| formula | space group | system | observed | functional | remark | result |
|---|---|---|---|---|---|---|
| VSSe | - | freestanding sheet, lattice parameters set to MoSSe values | - | MS2 | - | largest on-site spin moment 1.008 Bohr magnetons |
| CoCl2 | - | freestanding sheet | - | LDA | - | largest on-site spin moment 2.401 Bohr magnetons |
| double perovskite Ba2CoMoO6 | - | - | ordered moment 2 μB (for Co, 4 K, neutron diffraction) | HSE06 | - | largest on-site spin moment 2.735 Bohr magnetons |
| Pd2MnNiO4 | C2/m | - | - | PBE | doubtful | largest on-site spin moment 2.806 Bohr magnetons |
| CrSBr | Pmmn | - | ordered moment 3.09 μB (orthorhombic FeOCl-type, for Cr, 1.8 K, neutron powder diffraction) | r2SCAN+rVV10 | - | largest on-site spin moment 3.055 Bohr magnetons |
| EuIr2Ge2 | I4/mmm | - | - | revPBE | - | largest on-site spin moment 6.658 Bohr magnetons |
| CoNiTi2O6 | R3 | +3.6% uniaxial strain along [0001], other dimensions held | - | r²SCAN | not the ground state | largest on-site spin moment 2.542 Bohr magnetons; E_strain 10.87 meV per atom; uniaxial tensile stress (negative in compression) 9.411 GPa |
| Ba2FeO3 | C2/c | - | - | PBE+U | - | largest on-site spin moment 3.630 Bohr magnetons |
| Mn4PbCr3O12 | Im-3 | - | - | PBE+U | - | largest on-site spin moment 3.870 Bohr magnetons |
| spinel CdCr2S4 | Fd-3m | - | ordered moment 3 μB (normal cubic spinel, single crystal, for Cr, 2 K, SQUID magnetometry) | PW91 | - | largest on-site spin moment 2.948 Bohr magnetons |
| Li5Fe7O12 | C2 | - | - | r²SCAN | - | largest on-site spin moment 4.050 Bohr magnetons |
| CaLu2Co3Ga8 | Immm | - | - | PBE | - | largest on-site spin moment 0.010 Bohr magnetons |
| layered perovskite Sr2RuO4 | I4/mmm | +3% biaxial strain in the (100) plane | - | PW91 | doubtful | largest on-site spin moment 0.001 Bohr magnetons |
| BiFeO3 | C2/m | - | BiFeO3 (R3c): ordered moment 3.75 μB (for Fe) | HSE06 | not the ground state | largest on-site spin moment 3.963 Bohr magnetons |
| AgInV2O6 | Cmcm | - | - | r²SCAN | - | largest on-site spin moment 1.050 Bohr magnetons |
| Rb3MnF5 | P4/mbm | - | - | r²SCAN | - | largest on-site spin moment 4.520 Bohr magnetons |